Calculated properties

[DFT (PBEsol)] Cs4MnS4 in P-1, #2, compare: mixture: volume calculated with the PBEsol functional = 33.61 Å³ per atom, PBEsol formation enthalpy ΔH_f at 0 K = -0.940 eV atom⁻¹, maximum local magnetic moment (PBEsol) = 3.66 μB
[DFT (PBEsol)] Li2Pt in P6/mmm, #191, compare: elements: volume calculated with the PBEsol functional = 13.15 Å³ per atom, PBEsol formation enthalpy ΔH_f at 0 K = -0.484 eV atom⁻¹ [experimental value: volume = 13.52 Å³/atom (diffraction)]
[DFT (PBEsol)] PrFe2Si2 in I4/mmm, compare: elements (remark: 4f levels left out): volume calculated with the PBEsol functional = 15.43 Å³ per atom, PBEsol formation enthalpy ΔH_f at 0 K = -0.660 eV atom⁻¹ [experimental value: volume = 16.21 Å³/atom (diffraction)]
[DFT (PBEsol)] BeB2C2 in Pmmn, #59, compare: elements: volume calculated with the PBEsol functional = 7.70 Å³ per atom, PBEsol formation enthalpy ΔH_f at 0 K = -0.096 eV atom⁻¹